DFT results

Q: What does PET-MAD-S 1.6+D3(BJ) (machine-learned potential) give for MgBr₂ (magnesium dibromide) in R3̄m (fixed MgCl₂ cell)?
A: The bulk modulus B is 61 GPa.

Q: What does GGA-PBEsol give for delta′-niobium mononitride in P6₃/mmc?
A: The mean density of states in a window of roughly ±0.2 eV centred on EF is 0.208 states/eV per atom and the ⟨vF⟩ is 4.580 10⁵ m/s.

Task: estimate the DFT-LDA result for HfMoC₂ in P4/mmm (remark: doubtful: it includes the strain energy of another functional's geometry).
Answer: formation energy per atom -0.45 eV atom⁻¹

Q: What does r²SCAN give for ordered W₀.₃₇₅Mo₀.₆₂₅N in P3̄m1?
A: The atomic volume is 10.1 Å^3/atom.

Q: What does HSE06@PBE give for alpha-quartz-type gallium orthoarsenate in P3₁21?
A: The calculated minimum direct energy gap is 5.105 eV.

Task: estimate the PET-OMat-S (machine-learned potential) result for VCrMo4N6 in P3m1.
Answer: atomic volume 9.6 Å^3/atom

When CuCr2O4 (Fd-3m) is measured, a = 8.35 Å (spinel). When CuCr2O4 (phase not stated) is measured, the density is 5.4 g/cm³ (tetragonal).
Task: estimate the GGA-PBEsol result for cubic spinel copper(II) chromite.
Answer: calculated density 5.476 g cm⁻³, ⟨dNN⟩ 1.961 Å, lattice parameter a 8.251 Å and mean distance between the copper site and the 4 closest atoms 1.978 Å

Q: What does GGA-PBEsol give for TlGaSeTe in Fmmm?
A: The lattice parameter a is 6.598 Å, the length of lattice vector b is 11.38 Å, the lattice parameter c is 11.72 Å, the calculated density is 7.253 g cm⁻³, the ⟨dNN⟩ is 2.715 Å and the shortest Se–neighbor distance in the first coordination shell is 2.457 Å.

Q: What does SevenNet-l3i5 (machine-learned potential) give for MgSn4O5 in P63mc (remark: doubtful: it relaxed to a cell whose proportions differ from the given one's by over 8%; without LO-TO splitting)?
A: The maximum zone-center phonon frequency (no LO-TO splitting) is 547 cm⁻¹.

Q: What does r²SCAN give for Na₂Mn₅Si₄O₁₄ in P1?
A: The net magnetic moment μ is 0.20 μ_B/atom.

Q: What does GGA-PBE give for Li₂NiCo₃O₈ in R3m (pressurized to 4.5 GPa)?
A: The atomic volume is 9.1 Å^3/atom.

Experimentally, SnO2 (P42/mnm) has an electron mass of 0.3 m_e (density-of-states).
Q: What does GGA-PBEsol give for scrutinyite-type stannic oxide?
A: The me* is 0.17 mₑ.

In the lab, Y2Cl3 (C2/m) shows an optical gap of 1.14 eV (at room temperature, from optical reflectance, on a pressed powder).
Q: What does GGA-PBE give for Y₂Cl₃ (diyttrium trichloride) in C2/m (+3.6% (001) biaxial strain)?
A: The calculated minimum direct energy gap is 0.880 eV.

As measured, AlAs (phase not stated) has a band gap of 2.2 eV (at 0 or 4 K).
Q: What does DFT-LDA give for wurtzite aluminium arsenide in P6₃mc?
A: The calculated Eg is 1.60 eV.

Q: What does GGA-PBEsol give for Co₂GeWO₇ in Cm (fixed Co₂SnWO₇ cell)?
A: The largest local spin magnetic moment μ_spin is 2.504 Bohr magnetons.

Task: estimate the PBE+D3(BJ) result for GaSbTe₃ in R3m (remark: doubtful).
Answer: lattice parameter c 29.10 Å

Q: What does PET-OMAD-S (machine-learned potential) give for ordered Sn₀.₅Ge₂Si₀.₅N₄ in C2/m?
A: The Voigt–Reuss–Hill shear modulus is 167.1 GPa and the aggregate Young's modulus Y (VRH) is 401.1 GPa.

Q: What does PBE+D3(BJ) give for ordered WHfS₃.₅Se₀.₅ in Pm?
A: The formation energy per atom is -1.06 eV atom⁻¹.

Task: estimate the GGA-PBEsol result for Ga3B3N5As in Cm.
Answer: shortest N–neighbor distance in the first coordination shell 1.377 Å and distance from nitrogen to the furthest atom in its first coordination sphere 1.846 Å

In experiments on ZnS (P63mc), the volume is 19.81 Å³/atom (4-layer polytype, diffraction).
Task: estimate the PET-MAD-S 1.6 (machine-learned potential) result for 4H-zinc(II) sulfide (initial symmetry P63mc, configuration 1).
Answer: atomic volume 19.6 Å^3/atom

Q: What does SevenNet-l3i5 (machine-learned potential) give for ordered Sr₀.₅Ca₀.₅SnO₃ in P4/mmm?
A: The lowest ω_opt(Γ) (< 0 if imaginary) is -201.4 cm⁻¹.

Task: estimate the GGA-PBE result for ordered Sc₀.₅In₀.₅N in C2/m (remark: doubtful).
Answer: me* 0.18 mₑ

Q: What does revPBE give for Ta2CrV2N5 in P3m1 (+1% uniaxial strain along [0001])?
A: The calculated Eg is 0.00 eV.

Q: What does GW (G0W0@PBE) give for cubic perovskite potassium magnesium trifluoride in Pm3̄m (+3.6% (001) biaxial strain)?
A: The calculated Eg is 10.71 eV.

In the lab, Co (P63/mmc) shows a saturation moment per atom of 1.72 μB (single crystal, Magnetization curves down to 2.4 K).
Q: What does GGA-PBEsol give for hcp cobalt metal?
A: The net magnetic moment μ is 1.55 μ_B/atom.

Measurements on unstrained CdTe (F-43m) find a highest zone-centre phonon of 141 cm⁻¹ (Raman scattering).
Task: estimate the GGA-PBEsol result for zinc-blende CdTe in F-43m (-1% uniaxial strain along [111]) (remark: without LO-TO splitting).
Answer: maximum zone-center phonon frequency (no LO-TO splitting) 143 cm⁻¹

Q: What does GGA-PBE give for CrVS₄ in Cmmm (fixed CrMnS₄ cell)?
A: The ⟨dNN⟩ is 2.317 Å and the mean distance between the vanadium site and the 6 closest atoms is 2.334 Å.

Q: What does GGA-PBE give for YAlPAs in R3m?
A: The formation energy per atom is -0.67 eV atom⁻¹.

Task: estimate the GGA-PBE result for Bi₂ScAlO₆ in P4/mmm (remark: doubtful).
Answer: directionally averaged hole effective mass (harmonic mean) 1.491 mₑ

Task: estimate the DFT-LDA result for Li₂N₂S₃O₃ in C2.
Answer: shortest Li–neighbor distance in the first coordination shell 1.991 Å

Q: What does GGA-PBE give for ordered Sn₀.₅Si₀.₅Pb₂ in P3m1 (pressurized to 3 GPa)?
A: The atomic volume is 35.2 Å^3/atom.

In the lab, unstrained InN (P63mc) shows a Debye temperature of 660 K (298 K).
Task: estimate the DFT-LDA result for rock-salt indium(III) nitride in Fm3̄m (fixed ScN cell).
Answer: Poisson's ratio (Voigt–Reuss–Hill average) 0.299, vL (polycrystal) 7.484 km/s, transverse elastic wave velocity in the polycrystal 4.006 km/s and Debye temperature from elastic constants 601.3 K